DFT results

PBEsol gives hexagonal TaSi2 (biaxial ε_∥ = +1.5%, (0001) plane) an atomic volume of 14.7 Å³/atom. When unstrained TaSi2 (P6422) is measured, the volume is 14.47 Å³/atom (diffraction).
r2SCAN gives CuTa3Nb2Ru6 (space group P4mm) an atomic volume of 15.3 Å³/atom.